Simulation summary

1. Sc$_2$AuIn$_8$ (P4/mmm, no. 123): MACE-MPA-0 (machine-learned potential) volume per atom 23.9 Å^3/atom
2. MgFe$_2$O$_3$ (Immm, no. 71): DFT (PBEsol) density of states N(E) averaged over approximately E$_F$ ± 0.4 eV 0.453 states/eV per atom, spin polarization P close to the Fermi level -78.03 %, highest spin magnetic moment among all atomic sites 3.572 μ_B
3. Hf$_2$RuPdP$_2$ (Ama2, no. 40): DFT-LDA (remark: doubtful: it includes the strain energy of another functional's geometry) relative energy E$_{rel}$ (reference: I$\bar{4}$2d ordering) 5.256 meV per atom
4. Ba2SrFeO6 (I4/m): DFT (PBEsol) magnetic moment 0.40 μB per atom
5. KAuBa$_2$Sb$_2$ (P$\bar{6}$m2, no. 187): mTASK density of states N(E) averaged over approximately E$_F$ ± 0.4 eV 0.425 states/eV per atom
6. Fe$_2$AlB$_2$ MAB phase: DFT (PBEsol) volume per atom 8.9 Å^3/atom [measured: volume 9.28 Å³/atom (diffraction)]
7. Ag$_2$SbGaSe$_4$ (Fmm2, no. 42): r2SCAN meta-GGA volume per atom 26.4 Å^3/atom
8. Ru$_3$NiAl$_4$ (Cmmm, no. 65): DFT (PBEsol) ΔH$_f$ -0.68 eV/atom
9. arsenic dioxide (Pmna, no. 53), under 4.5 GPa: rev-vdW-DF2 density of states N(E) averaged over approximately E$_F$ ± 0.4 eV 0.036 states/eV per atom
10. 1T-lithium titanium disulfide: optB88-vdW density of states N(E) averaged over approximately E$_F$ ± 0.4 eV 0.478 states/eV per atom
11. ordered Ga$_{0.5}$Al$_{0.5}$P (R3m, no. 160): r2SCAN meta-GGA m$_h$* (harmonic average over directions) 0.288 m_0
12. Ba$_2$Hg$_2$PBiO (Cm, no. 8): r2SCAN meta-GGA (remark: doubtful: the cells may differ in a second way, such as a distortion that only some of them made, so their differences needn't come from the stated change) calculated band gap 0.00 eV
13. CoPt$_2$Cu$_2$ (P$\bar{3}$m1, no. 164), -1.2% [0001] uniaxial strain: OFR2 calculated band gap 0.00 eV
14. Ti$_4$Ru$_2$CoCu (Amm2, no. 38): DFT (PBEsol) ΔH$_f$ -0.47 eV/atom
15. Y$_4$Ru$_4$Ga (C2/m, no. 12): r2SCAN meta-GGA bulk modulus B 99 GPa
16. Lu$_3$In$_3$Se$_2$S$_4$ (P1, no. 1): DFT (PBEsol) ΔH$_f$ -1.33 eV/atom
17. Ir4CuZnGa2 (P4/mmm): PET-MAD-S 1.6 (machine-learned potential) bulk modulus B 231 GPa
18. TaCo2Al (Fm-3m), +0.5% biaxial strain in the (001) plane: DFT (PBEsol) crystal density 10.49 g cm⁻³, mean distance to the closest neighbouring atom 2.559 Å, shortest bond length from Co to its first coordination sphere 2.559 Å, longest Co–X distance (X = first-shell neighbor) 2.559 Å, out-of-plane strain normal to (001) -0.501 %
19. Na2ScInCl6 (R3), +1.5% uniaxial strain along [1-100]: DFT (PBEsol) volume per atom 26.5 Å^3/atom
20. ordered LaP$_{0.2}$Sb$_{0.8}$ (I4/mmm, no. 139), ε$_{biax}$ = +3.6% in the (001) plane, all other strains zero: PET-OMat-S (machine-learned potential) E(ε) − E(0) 33.94 meV per atom, average of the two in-plane principal stresses (tension taken as positive) 4.061 GPa
21. tantalum disulfide (R$\bar{3}$m, no. 166): rev-vdW-DF2 ΔH$_f$ -1.18 eV/atom [measured: TaS2 (phase not stated): formation enthalpy -84.6 kcal/mol, or -1.22 eV/atom (298 K)]
22. AgCo$_4$ (I4/m, no. 87), (001) biaxial strain, ε = +1.5%: PET-OMat-S (machine-learned potential) volume per atom 12.4 Å^3/atom
23. In$_6$AsSb$_5$ (Pmm2, no. 25), same cell size and shape as Ga$_6$AsSb$_5$: DFT (PBEsol) calculated E$_g$^dir 0.306 eV
24. Co$_3$Pt (I4/mmm, no. 139): MACE-MPA-0 (machine-learned potential) volume per atom 12.3 Å^3/atom